Computed values

AM05 predicts that MoW in Cmmm, No. 65 (ε_[001] = +1.6%, uniaxial) has a volume of 15.6 Å³ per atom. PBEsol predicts that Ni<sub>2</sub>CoMnB<sub>2</sub> in Fmm2, No. 42 has a volume of 8.6 Å³ per atom. PBE gives B2 MgAg (remark: doubtful) a volume of 18.5 Å³ per atom. In experiments on it, the volume is 18.16 Å³/atom (diffraction). SevenNet-0 (machine-learned potential) gives TiSi2O6 in C2 (at 10 GPa) a volume of 11.6 Å³ per atom. PET-MAD-S 1.6 (machine-learned potential) gives Cd<sub>3</sub>MgS<sub>3</sub>Se in Pm, No. 6 a volume of 25.5 Å³ per atom. PBEsol predicts that ScInO<sub>3</sub> in P6<sub>3</sub>/mmc, No. 194 has a volume of 12.8 Å³ per atom. PBE gives Sn<sub>3</sub>Se<sub>2</sub>Te in P-3m1, No. 164 (+1.5% (0001) biaxial strain) a volume of 29.7 Å³ per atom. PBE+D3(BJ) gives LiOH in P4/nmm, No. 129 a volume of 8.4 Å³ per atom. In experiments on it, the volume is 9.08 Å³/atom (diffraction). PBE+D3(BJ) gives TaMo3S8 in Imm2 (-1% uniaxial strain along [010]) a volume of 17.4 Å³ per atom. LDA predicts that Hg<sub>5</sub>CdTe<sub>6</sub> in C2, No. 5 has a volume of 29.0 Å³ per atom. PET-OMat-S+D3(BJ) (machine-learned potential) predicts that GeSi5N8 in Pm has a volume of 10.8 Å³ per atom. LDA predicts that Li2PbNb2O7 in I4/mmm has a volume of 11.4 Å³ per atom.